| Crystal | Space group | measured | Theory | Remark | Result |
|---|---|---|---|---|---|
| palladinite (PdO) | - | optical gap = 0.6 eV (298 K, diffuse reflectance) | HSE06 hybrid DFT | - | calculated Eg^dir 0.904 eV |
| KCN | Cc | - | HSE06 hybrid DFT | doubtful: the cell isn't fully relaxed | calculated E_gap 7.2 eV |
| ZnCdSSe | Pmc21 | Cd0.5Zn0.5S0.5Se0.5 (wurtzite, P63mc): band gap = 2.43 eV (film, 300 K, optical transmission) | GW (G₀W₀@r²SCAN) | - | calculated E_gap 2.4 eV |
| Cd3ZnSeTe3 | R3m, #160 | - | Stillinger-Weber (force field) | - | lowest optical phonon frequency at Γ (imaginary shown as negative) 39.62 cm^-1 |